AgO (silver(II) oxide) (P4₂/mmc) / HSE06 / theoretical bandgap: 0.0 eV; vs experiment: AgO (P21/c): band gap = 1.1 eV (upper end of a quoted experimental range)
Al2 Cr1 O8 Zn3 (C2/m) / r²SCAN+U / magnetization M: 0.0 μ_B/atom
Au2 Ba3 O6 (C2/m) / r²SCAN+rVV10 / formation enthalpy: -1.9 eV/atom
VRu2Ir5 (Cmmm) / PBE / bulk elastic modulus: 323 GPa
ZnMn4O5 (R3m) / r²SCAN+U / calculated density: 4.69 g/cc / energy relative to competing phases: 14 meV per atom
Co2 F1 O4 P1 (C2/m) / r²SCAN+U / calculated density: 3.80 g/cc / energy relative to competing phases: 44 meV per atom
B4 N2 O3 (Imm2) / r2SCAN / volume per atom: 6 Å³ per atom
Cl2 O21 Pb10 Si6 (P6₃/m) / r²SCAN+rVV10 / formation enthalpy: -2.2 eV/atom
TlNbO3 (R-3) / PBEsol / volume per atom: 17 Å³ per atom
Al1 Cl6 In1 Sn1 (Pna2₁) / DD-RSH-CAM with spin-orbit coupling / theoretical bandgap: 5.3 eV
Eu1 O1 S1 (Cmce) / PBEsol / ΔE(f → empty bands) in the Hubbard-I limit: 8.2 eV
UBe (Cmcm) / r2SCAN / largest local moment: 1.30 Bohr magnetons / saturation magnetization: 0.00 T / abs(P(EF)): 0.0 % / min(E_non-FM) − EFM: -7.6 meV per magnetic atom
Hg2 Pd2 S1 Se3 (P1) / HSE06 / theoretical bandgap: 1.3 eV
Mn2 O6 Ti1 (C2/m) / r²SCAN+U / calculated density: 4.58 g/cc / energy relative to competing phases: 14 meV per atom
pyrochlore Ca₂Ru₂O₇ / r2SCAN / magnetization M: 0.0 μ_B/atom
TiV2GeSi (I4/mmm) / r2SCAN / formation enthalpy: -0.5 eV/atom
Cl3 Ga1 Si1 (P2/m) / HSE06 / theoretical lowest direct bandgap: 1.78 eV
Cs2SbF5 (Cmcm) / r²SCAN+rVV10 / formation enthalpy: -2.9 eV/atom
CsKV2F6 (P63/mmc) / r²SCAN+U / formation enthalpy: -3.0 eV/atom
As2 F7 Na1 (Imm2) / r²SCAN+rVV10 / magnetization M: 0.0 μ_B/atom
Ag1 Ga1 Hg1 Se3 (C222₁) / HSE06 / theoretical lowest direct bandgap: 1.53 eV
Be1 C2 Na2 O6 (C2/c) / r²SCAN+rVV10 / magnetization M: 0.0 μ_B/atom
Cd1 O2 Sr1 (Cmmm) / HSE06 / theoretical bandgap: 2.0 eV
C4 Hf3 Zr1 (Pm3̄m) / r2SCAN / magnetization M: 0.0 μ_B/atom